{"compound": "tetragonal CdIn2SiAs4", "space_group": "#121", "method": "DFT (r2SCAN)", "mean static permittivity": 14.7, "mean polar phonon [meV]": 27, "mean phonon [meV]": 21}
{"compound": "tetragonal In2TeSe4", "space_group": "#87", "method": "DFT (r2SCAN)", "mean static permittivity": 18.2, "mean polar phonon [meV]": 22, "mean phonon [meV]": 16}
{"compound": "Cd3ZnTe4", "space_group": "I-42m", "method": "DFT (r2SCAN)", "mean static permittivity": 10.5, "mean polar phonon [meV]": 21, "mean phonon [meV]": 13}
{"compound": "MgCdO2", "space_group": "R-3m", "method": "DFT (r2SCAN)", "mean static permittivity": 14.7, "mean polar phonon [meV]": 68, "mean phonon [meV]": 37}
{"compound": "cubic dimagnesium germanide", "method": "DFT (r2SCAN)", "mean static permittivity": 19.5, "mean polar phonon [meV]": 34, "mean phonon [meV]": 24, "experiment": "static permittivity 21.7"}
{"compound": "SrMg2(PO4)2", "space_group": "P-3", "method": "DFT (r2SCAN)", "mean static permittivity": 6.7, "mean polar phonon [meV]": 48, "mean phonon [meV]": 59}
{"compound": "tetragonal zircon BiVO4", "space_group": "I41/amd", "method": "DFT (r2SCAN)", "mean static permittivity": 39.2, "mean polar phonon [meV]": 50, "mean phonon [meV]": 43, "experiment": "BiVO4 (C2/c): static permittivity 68 (ceramic, microwave frequency)"}
{"compound": "orthorhombic Mg3WN4", "space_group": "#31", "method": "DFT (r2SCAN)", "mean static permittivity": 8.7, "mean polar phonon [meV]": 85, "mean phonon [meV]": 53}
{"compound": "orthorhombic lithium indium disulfide", "method": "DFT (r2SCAN)", "mean static permittivity": 7.5, "mean polar phonon [meV]": 42, "mean phonon [meV]": 29}
{"compound": "In3AlP4", "space_group": "P-43m", "method": "DFT (r2SCAN)", "mean static permittivity": 11.7, "mean polar phonon [meV]": 44, "mean phonon [meV]": 29}
{"compound": "CaB4O7", "space_group": "Pmn21", "method": "DFT (r2SCAN)", "mean static permittivity": 11.2, "mean polar phonon [meV]": 77, "mean phonon [meV]": 81}
{"compound": "monoclinic CuBSeS", "space_group": "#9", "method": "DFT (r2SCAN)", "mean static permittivity": 9.6, "mean polar phonon [meV]": 56, "mean phonon [meV]": 37}
{"compound": "1:2 ordered perovskite barium magnesium niobium oxide", "method": "DFT (r2SCAN)", "mean static permittivity": 38.5, "mean polar phonon [meV]": 71, "mean phonon [meV]": 39, "experiment": "static permittivity 32 (complex perovskite, ceramic, microwave frequency)"}
{"compound": "tetragonal Ga4GeSb2Se", "space_group": "#121", "method": "DFT (r2SCAN)", "mean static permittivity": 17.1, "mean polar phonon [meV]": 25, "mean phonon [meV]": 19}
{"compound": "ScGaO3", "space_group": "C2/c", "method": "DFT (r2SCAN)", "mean static permittivity": 12.3, "mean polar phonon [meV]": 78, "mean phonon [meV]": 48}
{"compound": "6H-carborundum", "method": "DFT (r2SCAN)", "mean static permittivity": 9.9, "mean polar phonon [meV]": 121, "mean phonon [meV]": 75, "experiment": "static permittivity 10 (6H, 300 K)"}
{"compound": "GaAl3P4", "space_group": "P-43m", "method": "DFT (r2SCAN)", "mean static permittivity": 10.0, "mean polar phonon [meV]": 58, "mean phonon [meV]": 37}
{"compound": "cubic ordered Ga0.75Al0.25N", "space_group": "#215", "method": "DFT (r2SCAN)", "mean static permittivity": 9.2, "mean polar phonon [meV]": 96, "mean phonon [meV]": 56}
{"compound": "orthorhombic Ca3AsN", "method": "DFT (r2SCAN)", "mean static permittivity": 24.0, "mean polar phonon [meV]": 39, "mean phonon [meV]": 27}
{"compound": "cubic ordered Cd0.75Zn0.25Se", "space_group": "#215", "method": "DFT (r2SCAN)", "mean static permittivity": 9.8, "mean polar phonon [meV]": 26, "mean phonon [meV]": 16}
{"compound": "monoclinic double perovskite strontium yttrium niobate", "method": "DFT (r2SCAN)", "mean static permittivity": 29.8, "mean polar phonon [meV]": 72, "mean phonon [meV]": 37, "experiment": "static permittivity 32 (ceramic, microwave frequency)"}
{"compound": "BaSi6ON8", "space_group": "Imm2", "method": "DFT (r2SCAN)", "mean static permittivity": 11.6, "mean polar phonon [meV]": 54, "mean phonon [meV]": 71}
{"compound": "Ga2TeS2", "space_group": "I41md", "method": "DFT (r2SCAN)", "mean static permittivity": 8.5, "mean polar phonon [meV]": 32, "mean phonon [meV]": 25}
{"compound": "chalcopyrite-type zinc tin diphosphide", "method": "DFT (r2SCAN)", "mean static permittivity": 12.8, "mean polar phonon [meV]": 42, "mean phonon [meV]": 27, "experiment": "static permittivity 10 (chalcopyrite, 300 K)"}
{"compound": "alpha′-digallium trisulfide", "space_group": "#9", "method": "DFT (r2SCAN)", "mean static permittivity": 9.3, "mean polar phonon [meV]": 33, "mean phonon [meV]": 28, "experiment": "Ga2S3 (γ, F-43m): static permittivity 7.5 (298 K, infrared reflectivity)"}
{"compound": "Al2BiSb", "space_group": "I-42d", "method": "DFT (r2SCAN)", "mean static permittivity": 13.4, "mean polar phonon [meV]": 37, "mean phonon [meV]": 23}
{"compound": "rutile GeO2", "space_group": "P42/mnm", "method": "DFT (r2SCAN)", "mean static permittivity": 12.4, "mean polar phonon [meV]": 87, "mean phonon [meV]": 57, "experiment": "static permittivity 14.5 (single crystal, in the basal plane, infrared reflectance)"}
{"compound": "2H-copper(I) gallium oxide", "space_group": "#194", "method": "DFT (r2SCAN)", "mean static permittivity": 9.5, "mean polar phonon [meV]": 72, "mean phonon [meV]": 45}
{"compound": "CuAu-I ordered In0.5Ga0.5As", "method": "DFT (r2SCAN)", "mean static permittivity": 15.1, "mean polar phonon [meV]": 31, "mean phonon [meV]": 20}
{"compound": "NiAs-type baria", "space_group": "#194", "method": "DFT (r2SCAN)", "mean static permittivity": 24.5, "mean polar phonon [meV]": 50, "mean phonon [meV]": 21, "experiment": "BaO (Fm-3m): static permittivity 34 (298 K)"}
{"compound": "chalcopyrite Ga0.5Al0.5As", "space_group": "#122", "method": "DFT (r2SCAN)", "mean static permittivity": 11.7, "mean polar phonon [meV]": 40, "mean phonon [meV]": 26}
{"compound": "cubic ordered Mg0.25Zn0.75Se", "space_group": "#215", "method": "DFT (r2SCAN)", "mean static permittivity": 8.8, "mean polar phonon [meV]": 32, "mean phonon [meV]": 20}